{"formula": "tetragonal GeO₂", "case": "(001) biaxial strain, ε_∥ = +1%, ε_⊥ = 0", "xc": "AM05", "elastic strain energy [meV atom⁻¹]": 2.543, "average in-plane normal stress (+ tensile, − compressive) [GPa]": 3.981}
{"formula": "LaAlSi₂O₇", "sg": "C2", "xc": "MACE-MPA-0+D3(BJ) (machine-learned potential)", "lowest zone-center optical phonon frequency (negative if imaginary) [1/cm]": 93.18}
{"formula": "Ga4TeSe3", "sg": "P3m1", "xc": "r2SCAN+rVV10", "calculated band gap E_g [eV]": 0.84}
{"formula": "bcc Mo", "observed": "volume = 15.57 Å³/atom (diffraction)", "xc": "DFT (PBE)", "mean atomic volume [Å^3/atom]": 15.8}
{"formula": "K₃Cl₂Br", "sg": "I4/mmm", "case": "+3% [110] uniaxial strain, lateral dimensions fixed", "xc": "PET-OMAD-S (machine-learned potential)", "elastic strain energy [meV atom⁻¹]": 3.074, "uniaxial normal stress (compression negative) [GPa]": 0.949}
{"formula": "WSeTe", "case": "sheet, +2.4% biaxial strain in its plane", "xc": "DFT (PBEsol)", "mean NN distance [Å]": 2.600, "thickness excluding van der Waals radii [Å]": 3.593, "shortest center-to-vertex distance in the Se coordination polyhedron [Å]": 2.531, "longest Se–neighbour distance in the first coordination sphere [Å]": 2.553}
{"formula": "Sb₄Se₃SI₄", "sg": "Pm", "xc": "DFT-LDA", "calculated band gap E_g [eV]": 1.19}
{"formula": "V2NbN3", "sg": "P-6", "case": "+2.25% biaxial strain in the (0001) plane, other dimensions held", "xc": "r2SCAN meta-GGA", "remark": "doubtful: the average over energy may be far from the value at the Fermi level itself, and can even change the other way", "mean density of states in a window of roughly ±0.2 eV centred on E_F [states/eV per atom]": 0.265}
{"formula": "Fe-Co-Pt compound FeCoPt", "sg": "C2/m", "xc": "MACE-MPA-0 (machine-learned potential)", "Voigt–Reuss–Hill shear modulus [GPa]": 74.77, "VRH Young's modulus [GPa]": 199.5, "Voigt-Reuss-Hill Poisson ratio ν_VRH": 0.334, "v_L (polycrystal) [km/s]": 4.814, "shear sound speed (polycrystalline) [km/s]": 2.403, "elastic-constant Debye temperature T_D [K]": 339.2}
{"formula": "MnSiO₃", "sg": "R3̄", "xc": "SevenNet-0 (machine-learned potential)", "remark": "without LO-TO splitting", "top zone-centre optical mode [1/cm]": 760}
{"formula": "MgSn2O5", "sg": "Cmcm", "xc": "DFT (PBE)", "mass per unit volume [g/cm3]": 5.251, "mean NN distance [Å]": 2.041, "length of lattice vector a [Å]": 3.994, "length of lattice vector b [Å]": 10.48, "unit-cell edge length c [Å]": 10.33, "average Mg-site bond length (6 nearest neighbors) [Å]": 2.148}
{"formula": "low cristobalite (SiO₂)", "case": "uniaxially strained by +2% along [110]", "xc": "Vashishta (force field)", "elastic strain energy [meV atom⁻¹]": 0.862, "uniaxial normal stress (compression negative) [GPa]": 1.007}
{"formula": "Fe-Co-Mn compound Fe₂CoMn", "sg": "P4/mmm", "xc": "MACE-MPA-0 (machine-learned potential)", "K_0 [GPa]": 113}
{"formula": "ScGaO₃ (scandium gallium oxide)", "sg": "I4/mcm", "xc": "MACE-MPA-0+D3(BJ) (machine-learned potential)", "lowest zone-center optical phonon frequency (negative if imaginary) [1/cm]": -323.4}
{"formula": "MnRu₂CoGe₂ (manganese ruthenium cobalt germanide)", "sg": "P3m1", "case": "fixed MnFe₂CoGe₂ cell", "xc": "DFT-LDA", "mean density of states in a window of roughly ±0.2 eV centred on E_F [states/eV per atom]": 0.493, "spin polarisation near the Fermi level [%]": 53.26, "maximum site-projected spin moment [μ_B]": 2.795}
{"formula": "beta-Sn", "observed": "a = 5.832, c = 3.182 Å (beta (white tin), 298 K, average of several determinations), density = 7.29 g/cm³ (white tin, 288 K)", "xc": "DFT (PBE)", "length of lattice vector a [Å]": 5.935, "unit-cell edge length c [Å]": 3.231, "mass per unit volume [g/cm3]": 6.929, "mean NN distance [Å]": 3.076}